formula & space group & system & theory & remark & electron affinity χ [eV] & expt. \\
\hline
CsCdAuS2 (cesium cadmium gold sulfide) & Cmme, No. 67 & (241) surface plane, terminated by S over Cs, from the bulk band edges & HSE06 & - & 2.05 & - \\
CdZn4Te4Se & Imm2 & (100) surface, ending in CdZn4Te4Se over CdZn4Te4Se, from the bulk band edges & r²SCAN+rVV10 & - & 3.90 & - \\
stibnite (Sb2S3) & - & (201) surface plane, terminated by S over 2 Sb, from the bulk band edges & HSE06 & - & 3.94 & - \\
KNH2(111) & P2_1/m, No. 11 & terminated by H over N, from the bulk band edges & HSE06 & - & 0.17 & - \\
Na2CaP2O7 & P-1 & (001) surface, ending in NaO over O, from the bulk band edges & HSE06 & - & 0.78 & - \\
rock-salt SrSe(100) & Fm-3m, No. 225 & terminated by SrSe over SrSe, from the bulk band edges & HSE06 & - & 2.03 & SrSe (Fm-3m): electron affinity 1.77 eV (temperature dependence of conductivity and thermionic emission) \\
YCu7O12 & Im-3 & (110) surface, ending in 2 O over O, from the bulk band edges & r2SCAN & - & 6.38 & - \\
Ag2CdSiTe2Se2 & Fmm2 & (113) surface, ending in Ag over Se, from the bulk band edges & r²SCAN+rVV10 & - & 4.75 & - \\
LaYO3 (lanthanum yttrium oxide) & Ibca, No. 73 & (101) surface plane, terminated by YO2 over La2O2, from the bulk band edges & r2SCAN & - & 0.41 & - \\
Cu2AlBSe4(101) & I-4, No. 82 & terminated by Se over B, Se and Al, from the bulk band edges & HSE06 & - & 3.27 & - \\
Sr2ScO3F & P4/nmm & (100) surface, ending in Sr2ScO3F over Sr2ScO3F, from the bulk band edges & HSE06 & - & -0.22 & - \\
Ca5Te3O14 & Cmce & (110) surface, ending in Ca over half a plane of Ca2O2 and O, from the bulk band edges & r2SCAN & - & 2.94 & - \\
AgTiF6 & P-1 & (10-1) surface, ending in half a plane of Ag over F, from the bulk band edges & HSE06 & - & 7.16 & - \\
Tl2Pb(SeO4)2(10-11) & R-3m, No. 166 & terminated by half a layer of Pb over Tl, from the bulk band edges & r²SCAN+rVV10 & - & 2.37 & - \\
Cs2ZnBr4 (cesium zinc bromide) & Pnma, No. 62 & (100) surface plane, terminated by Cs over 2 Br, Br, Zn and Cs, from the bulk band edges & HSE06 & - & 1.92 & - \\
calcium-ferrite-type CaCr2O4(001) & - & terminated by O over CaO, from the bulk band edges & HSE06 & - & 1.75 & - \\
Ga-1212 (Sr2YCu2GaO7) & - & (310) surface plane, terminated by Cu over SrO2, from the bulk band edges & r2SCAN & - & 4.47 & - \\
Ni3Mo2O8(SeO3) & P-1, No. 2 & (100) surface plane, terminated by O over Ni, O, O and MoO, from the bulk band edges & HSE06 & - & 3.79 & - \\
B2AsP(001) & I-42d, No. 122 & terminated by half a layer of B over AsP, from the bulk band edges & HSE06 & - & 3.40 & - \\
NaNdS2 (sodium neodymium sulfide) & R-3m, No. 166 & (10-14) surface plane, terminated by NaNdS2 over NaNdS2, from the bulk band edges & r2SCAN & 4f levels left out & 2.84 & - \\
ZnS (zinc sulfide) & P6_3mc, No. 186 & (10-10) surface plane, terminated by Zn6S6 over Zn7S7, from the bulk band edges & r2SCAN & - & 3.88 & ZnS (phase not stated): electron affinity 3.8 eV \\
TiGe2O6(100) & C2/c, No. 15 & terminated by O over Ti, from the bulk band edges & r2SCAN & - & 4.66 & - \\
UO2(IO3)2(001) & P2_1/c, No. 14 & terminated by O over I, half a layer of O and O, from the bulk band edges & r2SCAN & - & 4.54 & - \\
AgCd2AlSe4 & I-42m & (110) surface, ending in Se over 2 Cd, from the bulk band edges & HSE06 & - & 4.49 & - \\
orthorhombic YFeO3(001) & - & terminated by 2 O over O, from the bulk band edges & r²SCAN+U & - & 3.21 & - \\
Mn2O(BO3) & P2_1/c, No. 14 & (10-1) surface plane, terminated by Mn2O3B over O, from the bulk band edges & r²SCAN+U & - & 3.75 & - \\
Ag2HgGeTe3S(110) & Cm, No. 8 & terminated by half a layer of Te over Ag, from the bulk band edges & r²SCAN+rVV10 & - & 5.15 & - \\
SnGeTe2(0001) & R-3m, No. 166 & terminated by half a layer of Sn over Te, from the bulk band edges & HSE06 & - & 3.61 & - \\
Be5Te3Se2 & I-4m2 & (100) surface, ending in Be5Te3Se2 over Be5Te3Se2, from the bulk band edges & HSE06 & - & 3.08 & - \\
Ba2Sn3O8 (barium tin oxide) & C2/m, No. 12 & (110) surface plane, terminated by O over O and Ba, from the bulk band edges & r2SCAN & - & 2.55 & - \\
TiO(SO4) & C2/c, No. 15 & (001) surface plane, terminated by O over 3 O, from the bulk band edges & r2SCAN & - & 6.57 & - \\
NaNd2IrO6 (sodium neodymium iridium oxide) & P2_1/c, No. 14 & (001) surface plane, terminated by 0.5 O (out of 2 O) over NdO, NdO, 2 O, NaIr, 2 O, NdO, NdO, 2 O and NaIr, from the bulk band edges & r2SCAN & 4f levels left out & 4.46 & - \\